Calculations on KSmGeSe4 (P21) with r2SCAN, on the structure from r2SCAN, of the electrons alone, at long wavelengths yield a refractive index in r2SCAN of 2.291 and a birefringence in r2SCAN of 0.374. Calculations on Li4TeO5 (P-1) with r2SCANh yield a volume of 9.0 Å³/atom. Measurements on it find a volume of 9.12 Å³/atom (diffraction). Calculations on BaAg2O2 (I41/amd) with TASK yield a calculated excess of the least direct gap over the band gap in TASK of 0.00 eV. Calculations on Bi2SeS2 (R-3m) with r2SCAN+rVV10 yield a calculated band gap of 1.05 eV. Calculations on AgZnGaTe3 (Cm) (temperature: 300, mass of: Ag, mass: 63.5) with Boltzmann equation in r2SCAN, with Ag's mass set to 63.5 yield a mean lattice thermal conductivity at 300 K by the Boltzmann equation in r2SCAN, with one element's mass changed of 4.02 W/(m K), a lattice thermal conductivity in its best direction at 300 K by the Boltzmann equation in r2SCAN, with one element's mass changed of 4.48 W/(m K), a lattice thermal conductivity in its worst direction at 300 K by the Boltzmann equation in r2SCAN, with one element's mass changed of 3.53 W/(m K), a ratio of the best direction's lattice thermal conductivity to the worst's at 300 K by the Boltzmann equation in r2SCAN, with one element's mass changed of 1.27, a mean lattice thermal conductivity with one isotope of each element at 300 K by the Boltzmann equation in r2SCAN, with one element's mass changed of 4.07 W/(m K) and a mean width of the phonons, as a share of their frequency, at 300 K by the Boltzmann equation in r2SCAN, with one element's mass changed of 1.86 %. With r²SCAN, we obtain for TaRhP (Pnma) a ratio of the second-greatest to the greatest of the three principal plasma energies of 0.97, a share of sunlight that a flat surface absorbs of 48 %, a transmittance of daylight through a film 200 nm thick of 0.00 %, a plasmonic quality −ε1/ε2 at 555 nm of 0.00, a reflectance at 555 nm of 51 % and a contrast of the reflectance between polarisations at 555 nm of 10 points. With Boltzmann equation in r2SCAN, with V's mass set to 157, we obtain for Ca5VO6 (C2/m) (temperature: 300, mass of: V, mass: 157.0) a mean width of the phonons, as a share of their frequency, at 300 K by the Boltzmann equation in r2SCAN, with one element's mass changed of 1.36 %, a share of the heat-carrying phonons' scattering that is by four-phonon collisions at 300 K by the Boltzmann equation in r2SCAN, with one element's mass changed of 8.0 % and a free path beyond which half of the heat is carried at 300 K by the Boltzmann equation in r2SCAN, with one element's mass changed of 82.6 nm. With HSE, we obtain for CaIn2O4 (calcium indate) (Fd-3m) a calculated band gap of 3.58 eV. Measurements on CaIn2O4 (Pnma) find a band gap of 3.2 eV (powder, approximate, RuO2-loaded photocatalyst). With r²SCAN, we obtain for the (12-32) surface of Pd3Se8 (R-3) a surface energy of 0.38 J/m2. Calculations on CsTlHg2Se4 (I222) with HSE yield a calculated least direct gap of 2.20 eV, a calculated band gap with spin-orbit coupling of 2.04 eV, a density of 5.99 g/cm³ and an energy above competing phases of 4 meV/atom. Calculations on ordered In0.5Al0.5Sb (P-4m2) (temperature: 600, carriers: electrons, doping: 19) with strained cells' stresses (r2SCAN+rVV10) yield a longitudinal modulus, as AMSET was given it of 87 GPa. Calculations on tusionite (MnSn(BO3)2) with r²SCAN yield a largest atomic moment of 4.29 μB, a magnetisation of 0.00 T and a lead of parallel spins over the best other order of -2 meV per magnetic atom. Experiment gives it a saturation moment per atom of 0.502 μB (powder, in a saturating field, 1.8 K, saturation magnetization in fields up to 14 T). Calculations on Ba3ZnTiWO9 (P63mc) with r2SCANh yield an electronic permittivity of 4.17, a lowest optical vibration at Γ of 46 cm⁻¹ and a highest vibration at Γ, with the longitudinal shift of 846 cm⁻¹. With r²SCAN, we obtain for Y5ZrN4 (C2/m) a formation energy of -1.50 eV/atom. Calculations on Zr3AlC4 (Pm-3m) with r²SCAN yield a ratio of the second-greatest to the greatest of the three principal plasma energies of 1, a share of sunlight that a flat surface absorbs of 47 %, a transmittance of daylight through a film 10 nm thick of 38 %, a plasmonic quality −ε1/ε2 at 532 nm of 0.00, a reflectance at 532 nm of 41 % and a contrast of the reflectance between polarisations at 532 nm of 0 points. With r2SCAN+rVV10, we obtain for BaCu2GeS4 (P3121) a shear modulus of 34 GPa and a Young's modulus of 88 GPa. Calculations on the (100) surface of Y5GaTe4 (I4/m) with r2SCAN+rVV10 yield a surface energy of 0.85 J/m2. With AMSET without the carriers' screening of phonons (r2SCAN's bands fitted to HSE06's, with spin-orbit coupling), we obtain for GeSiO3 (R-3) a share of polar phonons in the pure crystal's scattering of holes at 900 K of 97 %, a ratio of the best axis's peak power factor with holes at 900 K by AMSET to the worst axis's at that doping of 1.1, a peak power factor with holes at 900 K by AMSET along the best axis of 2.7 μW/(cm K²), a conductivity with 10¹⁹ holes per cm³ at 900 K by AMSET of 12 S/cm and a mobility with 10¹⁹ holes per cm³ at 900 K by AMSET of 7 cm²/(V s). Calculations on La5SnTe4 (I4/m) with r2SCAN+rVV10 yield a net magnetic moment of 0.00 μB/atom. Calculations on pyrite-type CdSe2 with strained cells' stresses (r2SCAN+rVV10) yield a longitudinal modulus, as AMSET was given it of 91 GPa. With r2SCAN+rVV10, we obtain for the (101) surface of LiInO2 (I41/amd) a surface energy of 1.13 J/m2. Calculations on CaCu2O4 (I41/a) with HSE yield a lattice thermal conductivity in its best direction at 300 K by the Boltzmann equation in HSE06 of 18.65 W/(m K). Calculations on La2CoGaO6 (C2/m) with r2SCAN+rVV10 yield a density of 7.43 g/cm³, an energy above competing phases of -10 meV/atom and a cohesive energy of 6.20 eV/atom. With HSE, we obtain for CsYHgSe3 (Cmcm) a calculated band gap of 2.33 eV. As measured, CsYHgSe3 (Cmcm) has a band gap of 2.54 eV (orthorhombic, single crystal, (001) face, measured on (001) crystal face).